Computed values

Calculations on ordered Cd0.6Zn0.4Te in #119 with DD-r2SCANH yield a theoretical E_gap of 2.0 eV. Experiment gives Cd0.6Zn0.4Te (alloy, F-43m) a band gap of 1.84 eV (film, 4.5 K, exciton photoluminescence plus binding energy).
With N12-SX, we obtain for Se2S in #1 (-3.6% isotropic strain within the (001) plane) an effective mass of electrons of 0.45 m0.
With HSE06+D3, we obtain for C10H4F2O2S in Pnma (at 3 GPa) a theoretical smallest valence-to-conduction band gap at the same k-point of 4.482 eV and a direction-averaged hole mass mh (harmonic mean) of 4.337 m0.
With r²SCAN, we obtain for Nb4B2TiSe in #187 an atomic volume of 15 Å^3/atom.